* fcc platinum: rev-vdW-DF2 atomic volume 15.5 Å³/atom; vs observed: volume 15.08 Å³/atom (diffraction)
* tin(II) oxide (Pnma, #62): r²SCAN+rVV10 theoretical density 5.849 g/cm3, mean nearest-neighbour distance 2.120 Å, a 11.76 Å, lattice constant b 3.327 Å, unit-cell parameter c 3.910 Å, average Sn-site bond length (3 nearest neighbors) 2.134 Å; vs observed: SnO (cubic or tetragonal): density 6.446 g/cm³
* barium gallate (Pnma, #62): PBEsol atomic volume 12.3 Å³/atom
* HfTi2Pt4Sb4 (Ama2, #40): HSE12 calculated minimum direct band gap 1.555 eV
* TiSTe (P3m1, #156): r²SCAN+D3(BJ) (remark: doubtful) unit-cell parameter c 18.91 Å
* MgHg3STe3 (R3m): PET-OMat-S (machine-learned potential) (remark: without LO-TO splitting) highest Γ-point phonon frequency 256 1/cm
* boron subphosphide (R-3m, #166): r²SCAN formation energy per atom -0.33 eV/atom; vs observed: formation enthalpy -129.7 kJ/mol (298 K, from white phosphorus; uncertainty up to 25 kcal/mol; assumed Debye temperature used, vapour equilibrium)
* Y4Ir7Ge6 (Im-3m): r²SCAN a 8.360 Å, theoretical density 12.15 g/cm3, mean nearest-neighbour distance 2.671 Å; vs observed: a = 8.324 Å (U4Re7Si6 type)